With r²SCAN, we obtain for Tc2PrNaO6 [R32] (remark: 4f levels left out) a computed band gap of 1.41 eV.
Calculations on IrTaGe [F-43m] with HSE yield a computed band gap of 1.62 eV. As measured, it has a band gap of 1.64 eV (cubic half-Heusler (LiAlSi-type), ceramic, 300 K, UV-vis diffuse reflectance).
Calculations on Cs3AsO4 [I-42m] with GGA-PBE yield a computed band gap of 3.08 eV.
Calculations on Ni3Ti3Sb4 [I-43d] with r²SCAN+rVV10 yield a computed band gap of 0.40 eV.